Simulation summary

r2SCAN gives SrScPt2Ga2 (P-3m1) a formation energy of -1.06 eV per atom.
PBEsol gives CoLa (Cmcm) a formation energy of -0.06 eV per atom.
CHGNet 0.3.0 (machine-learned potential) predicts that Ru7Ti2 (Fmmm) (under uniaxial strain of +1.5% in the [001] direction) has an energy relative to the unstrained cell of 1.595 meV/atom and a uniaxial stress, positive in tension of 2.292 GPa.
r2SCAN predicts that CuRhMg5 (P4/mmm) (keeping the Mg5RhAg lattice) has a density of states within about 0.2 eV of the Fermi level of 0.403 states/eV per atom, a shear modulus (Hill average) of 25.22 GPa, a Young's modulus (Hill average) of 65.00 GPa, an elastic constant C11 of 91.41 GPa, an elastic constant C12 of 22.52 GPa and an elastic constant C13 of 42.02 GPa.
r2SCAN predicts that KRhSe2 (R-3m) has a volume of 22.9 Å³ per atom.
HSE06 gives BaS (Pm-3m) (at p = 6 GPa) a computed band gap of 2.30 eV. When BaS (rock salt, Fm-3m) at ambient pressure is measured, the band gap is 3.78 eV (indirect).
LDA gives MgHg2S3 (Cc) (remark: doubtful: it includes the strain energy of another functional's geometry) a formation energy of -0.68 eV per atom.
r2SCAN gives Fe2Si (P-3m1) (under uniaxial strain of +0.8% in the [0001] direction) (remark: doubtful) a magnetic moment of 0.66 μB per atom.
rSCAN gives WNb2Ta3C6 (P3m1) a computed band gap of 0.00 eV.
MVS gives AlB2-type TaB2 (under uniaxial strain of -1% in the [0001] direction) a density of states within about 0.2 eV of the Fermi level of 0.342 states/eV per atom and a mean Fermi velocity of 8.571 10⁵ m/s.
RS-DDH predicts that C10H8N2 (P21/c) ([001] axis strained by +3%, remaining dimensions unchanged) has a computed band gap of 5.88 eV.
LDA gives VFeGaC (P-3m1) a volume of 10.7 Å³ per atom.
r2SCAN predicts that AsSb (C2/m) has a volume of 27.1 Å³ per atom. When AsSb (R-3m) is measured, the volume is 25.35 Å³/atom (diffraction).
HSE06 gives FeZr2Si2 (C2/m) a formation energy of -0.67 eV per atom.
PET-MAD-S 1.6 (machine-learned potential) predicts that BiZnTi (I4/mmm) has a lowest optical phonon at the zone centre (negative if imaginary) of 66.24 cm⁻¹.
LDA gives CdPbSe2 (P3m1) a computed band gap of 0.55 eV.
r2SCAN gives ZnAgCsSe2 (Cmme) (keeping the CsAuZnSe2 lattice) a mean distance to the nearest neighbour of 2.723 Å and a mean distance from the Ag site to its 2 nearest neighbours of 2.477 Å.
PBEsol predicts that Al4In2PSb5 (Cm) has a volume of 29.4 Å³ per atom.
HISS predicts that Sc2C (P-3m1) (at p = 16 GPa) has a volume of 15.6 Å³ per atom.
PBEsol gives CrCsS2 (Immm) a volume of 27.2 Å³ per atom.
r2SCAN+D3(BJ) predicts that C10H6Ga2F4N4 (C2/m) (remark: doubtful: it relaxed to a cell whose proportions differ from the given one's by over 8%) has a volume of 11.7 Å³ per atom.
r2SCAN predicts that BeAsP (Pna21) has a hole mass (harmonic mean over directions) of 0.561 m_e.
LDA predicts that Ag6RbCsTe4 (C2/m) ([001] axis strained by +1.6%, remaining dimensions unchanged) has an electron effective mass of 0.40 electron masses.
rMS-RPBEl predicts that Ca4As2HBr (R-3m) has a computed smallest direct gap of 2.045 eV.